{"formula": "GaS", "sg": "R-3m", "case": "Zn substituting for Ga, 1 in 14", "xc": "PBE+D3(BJ)", "lattice parameter a [Å]": 3.637, "c-axis lattice parameter [Å]": 22.63, "doped-site bond distance d_avg, averaged over the 4 nearest neighbours [Å]": 2.365, "per-atom volume change ΔV/V0 [%]": -1.007}
{"formula": "TiReS4", "case": "sheet, under -0.75% of biaxial strain in its plane", "xc": "PBEsol", "lattice parameter a [Å]": 3.134, "unit-cell parameter b [Å]": 5.515, "vertical distance between the top and bottom atoms [Å]": 3.096}
{"formula": "SiC", "sg": "Cm", "case": "Sb substituting for Si (site 4 of 6), 16.7% Sb", "xc": "PBEsol", "lattice parameter a [Å]": 16.47, "unit-cell parameter b [Å]": 3.136, "c-axis lattice parameter [Å]": 5.566, "doped-site bond distance d_avg, averaged over the 2 nearest neighbours [Å]": 2.121, "per-atom volume change ΔV/V0 [%]": 6.744}
{"formula": "TiNbS4", "sg": "Cmmm", "case": "Cl substituting for S (next to 2 Nb and 1 Ti), 1 in 16", "xc": "PBEsol", "lattice parameter a [Å]": 8.263, "unit-cell parameter b [Å]": 8.522, "c-axis lattice parameter [Å]": 3.332, "doped-site bond distance d_avg, averaged over the 3 nearest neighbours [Å]": 2.687, "per-atom volume change ΔV/V0 [%]": 0.907}
{"formula": "Hf2Ti2AlN3", "sg": "P6_3/mmc", "case": "Zr substituting for Hf (ZrHf), 25% Zr", "xc": "r2SCAN", "lattice parameter a [Å]": 3.106, "per-atom volume change ΔV/V0 [%]": 0.620}
{"formula": "BaIr2P2", "sg": "I4/mmm", "xc": "PBEsol", "lattice parameter a [Å]": 3.938, "c-axis lattice parameter [Å]": 12.55, "expt.": "a = 3.946, c = 12.572 Å (ThCr2Si2-type tetragonal, ceramic, 300 K, powder XRD)"}
{"formula": "Zn2HfSnO6", "sg": "R3", "xc": "PBEsol", "lattice parameter a [Å]": 5.273, "c-axis lattice parameter [Å]": 14.18, "crystallographic density Dx [g/cm3]": 7.646, "mean NN distance [Å]": 2.000, "mean interatomic distance between zinc and its 3 nearest neighbouring atoms [Å]": 1.989}
{"formula": "MgCdSe2", "sg": "P3m1", "xc": "PBE", "lattice parameter a [Å]": 4.321, "c-axis lattice parameter [Å]": 7.013, "crystallographic density Dx [g/cm3]": 4.315, "mean NN distance [Å]": 2.622, "mean interatomic distance between selenium and its 4 nearest neighbouring atoms [Å]": 2.642}
{"formula": "HfMoN2", "sg": "P-6m2", "xc": "PBE", "lattice parameter a [Å]": 2.959, "c-axis lattice parameter [Å]": 5.821}
{"formula": "In2AlAsSb2", "sg": "P3m1", "xc": "PBE", "lattice parameter a [Å]": 4.479, "c-axis lattice parameter [Å]": 11.04, "crystallographic density Dx [g/cm3]": 4.978, "mean NN distance [Å]": 2.720, "shortest interatomic distance [Å]": 2.666}
{"formula": "Ag3AsO4", "sg": "P-43n", "xc": "PBE", "lattice parameter a [Å]": 6.232, "expt.": "a = 6.132 Å (H2_1, 90 K, diffraction)"}
{"formula": "InGaAlAs3", "sg": "P3m1", "case": "Si substituting for Al, 25% Si", "xc": "r2SCAN", "lattice parameter a [Å]": 4.130, "c-axis lattice parameter [Å]": 10.04, "doped-site bond distance d_avg, averaged over the 4 nearest neighbours [Å]": 2.449, "per-atom volume change ΔV/V0 [%]": 0.337}